First-principles data

crystal  space group  system  functional  V/N [Å3/atom]  observed
Ti2Sn  P63/mmc  -  r2SCAN  18.2  volume 17.81 Å³/atom (diffraction)
Rh2Ir  Immm  -  r2SCAN  13.9  -
Ru2CuAl  P4/mmm  -  PET-OMAD-S (machine-learned potential)  12.8  -
CaCo2SiSn  I4mm  -  r2SCAN  17.1  -
BeZnS2  Pmn21  -  LDA  16.0  -
In2H2I3Br  Fmm2  -  PBEsol  29.7  -
La3YS4  Cmmm  -  LDA  23.0  -
NaLaAuSb  F-43m  -  WC  25.8  -
Sn2Si3  Imm2  pressure: 4.5 GPa  HISS  23.8  -
ZrSnPtS6  P3m1  -  r2SCAN+D3(BJ)  21.4  -
BiSbTe5  Cm  -1% uniaxial strain along [010]  r2SCAN+D3(BJ)  37.5  -
AgCNS  R3m  -  PBEsol  21.6  AgCNS (C2/c): volume 18.00 Å³/atom (293 K, diffraction)
W3MoN4  P-6m2  -  r2SCAN  10.2  -
Y4AsP2Se  P2/m  -  MACE-MPA-0 (machine-learned potential)  23.6  -
PbHgTeSe  Cm  -  PET-MAD-S 1.6 (machine-learned potential)  36.4  -
Zr2PbGeS6Se2  Cm  under biaxial strain of -0.5% in the (100) plane  r2SCAN+D3(BJ)  23.6  -
A15 Cr3Pt  -  pressure: 1.5 GPa  PET-MAD-S 1.6 (machine-learned potential)  12.4  Cr3Pt (Pm-3n) at ambient pressure: volume 13.03 Å³/atom (diffraction)
Al2NP  Pmc21  -  PBEsol  14.7  -
Ta4GaGe  I422  -  MS-B86bl  16.6  -
BiTaO4 (bismuth tantalate)  Cm  -  r2SCAN  15.3  BiTaO4 (Pnna): volume 13.72 Å³/atom (diffraction)
CaSiTeO6  P-6c2  +4.5% [0001] uniaxial strain  AM05  12.5  -
ZnCdO2  P4/mmm  +1.2% [001] uniaxial strain  PBEsol  11.5  -
GeO2  C2/c  -  r2SCAN  13.4  GeO2 (P42/mnm): volume 9.26 Å³/atom (diffraction)
WSTe  P-3m1  -  r2SCAN+D3(BJ)  21.5  -